SOGGA11 run on Na₃BrF₂ in P3̄m1 finished: E_form = -2.11 eV/atom
DFT (PBEsol) run on Be2SSe in P-4m2, -1.6% uniaxial strain along [110] finished: atomic volume = 15.4 Å3/atom
DFT (PBEsol) run on nickel monoaluminide in P2₁3 finished: electron-phonon coupling constant λ = 0.160, electron mean free path λ (300 K) = 12.94 nm
SevenNet-0 (machine-learned potential) run on InAl₂As₂Bi in P3m1 finished: bulk modulus = 47 GPa
rev-vdW-DF2 run on GeS in Cmc21, on the lattice of SnS finished: computed minimum direct band gap = 1.667 eV; vs experiment: unstrained GeS (Pnma): smallest direct gap = 1.6 eV (single crystal, room-temperature absorption)
PBEsol0 run on ordered GaP₀.₆Sb₀.₄ in R3m finished: atomic volume = 22.9 Å3/atom
r2SCAN+SOC run on Hf₂GaP in Cmcm finished: D(E) averaged from about 0.2 eV below to about 0.2 eV above EF = 0.346 states/eV per atom
DFT (PBEsol) run on SrN₆ in Fddd finished: atomic volume = 14.7 Å3/atom
r2SCAN meta-GGA run on sinoite (disilicon dinitride oxide) finished: Debye temperature derived from elastic moduli = 870.7 K
PET-MAD-S 1.6 (machine-learned potential) run on Sb₄AlN₅ in I4̄m2 (remark: without LO-TO splitting) finished: highest Γ-point phonon frequency = 671 cm^-1
DFT (PBEsol) run on AgInSnTe₃Se in P1 finished: bulk modulus = 28 GPa
HSEsol+SOC run on SnSi5P8 in Pm (remark: doubtful: the cells may differ in a second way, such as a distortion that only some of them made, so their differences needn't come from the stated change) finished: computed minimum direct band gap = 0.552 eV
HSE06 hybrid DFT run on cubic perovskite cesium magnesium chloride, P = 2 GPa finished: computed energy gap = 5.76 eV; vs experiment: CsMgCl3 (P63/mmc) at ambient pressure: band gap = 8.5 eV
OFR2 run on LaAu₂AgAl₂ in P3̄m1 finished: atomic volume = 20.0 Å3/atom
vdW-DF3-opt1 run on Ca₄ZnO₅ in I4, under +5.4% shear between [001] and [110] finished: computed minimum direct band gap = 3.108 eV
DFT (PBEsol) run on ordered W₁.₅Mo₁.₅Al in R32 finished: E_form = -0.16 eV/atom
DFT-LDA run on Re₂CoGa in F4̄3m (remark: doubtful: it includes the strain energy of another functional's geometry) finished: E_form = 0.16 eV/atom
WC run on calcium fluoride in Fm3̄m, ε_[110] = -0.75%, uniaxial finished: atomic volume = 13.3 Å3/atom; vs experiment: unstrained CaF2 (Fm-3m): volume = 13.50 Å³/atom (100 K, diffraction)
DFT (PBEsol) run on Ga₄NAs₃ in Pmm2 finished: lowest optical-branch frequency at the BZ center (negative for an imaginary mode) = 65.72 cm^-1
r2SCAN meta-GGA run on In₂PbGeI₄Br₂ in Cm finished: average Ge nearest-neighbor distance = 2.778 Å, average Pb nearest-neighbor distance = 2.904 Å
HSE06 hybrid DFT run on Sr₃Sc₂Cu₂O₅Te₂ in I4/mmm finished: computed minimum direct band gap = 2.878 eV
r2SCAN+rVV10 run on HfSn₃S₇Se in P3m1 finished: lowest optical-branch frequency at the BZ center (negative for an imaginary mode) = 16.99 cm^-1
LAK run on AgTlSnCl₅F in P1 (remark: doubtful: it includes the strain energy of another functional's geometry) finished: E_form = -1.42 eV/atom
r2SCAN+SOC run on AlB2-type vanadium diboride finished: D(E) averaged from about 0.4 eV below to about 0.4 eV above EF = 0.370 states/eV per atom